CdMnPI (space group Cm), -1% biaxial strain in the (001) plane by DFT (PBEsol) -> cell length a 6.559 Å, b lattice parameter 3.903 Å, density ρ 5.772 g/cm3, average nearest-neighbor distance ⟨d$_{NN}$⟩ 2.494 Å, shortest P–neighbor distance in the first coordination shell 2.332 Å, out-of-plane strain ε$_{⊥}$ for the (001) orientation 0.750 %
AlIn3NSb3 (space group R3m) by DFT (PBEsol) -> cell length a 8.485 Å, lattice constant c 10.40 Å, density ρ 5.769 g/cm3, average nearest-neighbor distance ⟨d$_{NN}$⟩ 2.326 Å, shortest In–neighbor distance in the first coordination shell 2.267 Å, first-shell In bond distance (max.) 2.267 Å
Ti$_{2}$Mo$_{2}$CN (space group I$\bar{4}$m2), at 12 gigapascals by DFT (r2SCAN) -> cell length a 4.214 Å, lattice constant c 8.067 Å, density ρ 7.273 g/cm3, average nearest-neighbor distance ⟨d$_{NN}$⟩ 2.003 Å, shortest Ti–neighbor distance in the first coordination shell 2.026 Å, first-shell Ti bond distance (max.) 2.107 Å
SiGe (space group P2$_{1}$/m), ε$_{biax}$ = -1.2% in the (001) plane by DFT (PBE) -> cell length a 5.532 Å, b lattice parameter 3.925 Å, lattice constant c 7.990 Å, density ρ 3.856 g/cm3, average nearest-neighbor distance ⟨d$_{NN}$⟩ 2.388 Å, shortest Si–neighbor distance in the first coordination shell 2.362 Å
In$_{7}$AlP$_{3}$Sb$_{5}$ (space group P3m1), ε$_{biax}$ = +0.8% in the (0001) plane by DFT (PBEsol) -> cell length a 4.416 Å, lattice constant c 28.79 Å, density ρ 5.234 g/cm3, average nearest-neighbor distance ⟨d$_{NN}$⟩ 2.646 Å, shortest Sb–neighbor distance in the first coordination shell 2.756 Å, first-shell Sb bond distance (max.) 2.828 Å
PdTa$_{2}$S$_{3}$Se$_{3}$, nanosheet, uniaxial strain of +1.2% in the sheet plane, transverse to the shortest primitive vector by DFT (PBE) -> cell length a 3.327 Å, b lattice parameter 18.91 Å, average nearest-neighbor distance ⟨d$_{NN}$⟩ 2.466 Å, thickness between the outermost atoms 3.747 Å, shortest Se–neighbor distance in the first coordination shell 2.482 Å, first-shell Se bond distance (max.) 3.330 Å
Zr4Co7Ge6 (space group Im-3m) by DFT (PBE) -> cell length a 7.882 Å, density ρ 8.228 g/cm3, average nearest-neighbor distance ⟨d$_{NN}$⟩ 2.521 Å, shortest Co–neighbor distance in the first coordination shell 2.433 Å, first-shell Co bond distance (max.) 2.513 Å
InGaZnO$_{4}$ (IGZO) (space group R3m), ε$_{biax}$ = +0.8% in the (0001) plane by DFT (PBE) -> cell length a 3.383 Å, lattice constant c 25.91 Å, density ρ 6.089 g/cm3, average nearest-neighbor distance ⟨d$_{NN}$⟩ 2.012 Å, shortest Zn–neighbor distance in the first coordination shell 1.999 Å, first-shell Zn bond distance (max.) 2.029 Å; vs lab value: InGaZnO4 (amorphous): density 5.9 g/cm³ (film, X-ray reflectivity)
InAlN$_{2}$ (space group R$\bar{3}$m) by DFT (PBEsol) -> cell length a 3.075 Å, lattice constant c 15.27 Å, density ρ 6.767 g/cm3, average nearest-neighbor distance ⟨d$_{NN}$⟩ 2.139 Å
Mn3Fe3GaSi (space group R3m), +1.5% uniaxial strain along [0001] by DFT (PBE) (remark: doubtful) -> cell length a 4.015 Å, lattice constant c 20.17 Å, density ρ 7.610 g/cm3, average nearest-neighbor distance ⟨d$_{NN}$⟩ 2.427 Å, shortest Fe–neighbor distance in the first coordination shell 2.399 Å, first-shell Fe bond distance (max.) 2.893 Å
RuNi (space group R-3m) by DFT (LDA) -> cell length a 2.570 Å, lattice constant c 12.32 Å, density ρ 11.29 g/cm3, average nearest-neighbor distance ⟨d$_{NN}$⟩ 2.534 Å, shortest Ni–neighbor distance in the first coordination shell 2.534 Å, first-shell Ni bond distance (max.) 2.570 Å
Ba$_{2}$H$_{3}$NO$_{6}$ (space group P$\bar{6}$2m) by DFT (PBE) -> cell length a 7.028 Å, lattice constant c 3.831 Å, density ρ 3.929 g/cm3, average nearest-neighbor distance ⟨d$_{NN}$⟩ 1.380 Å; vs lab value: a = 6.907, c = 3.803 Å (single crystal, single-crystal X-ray diffraction)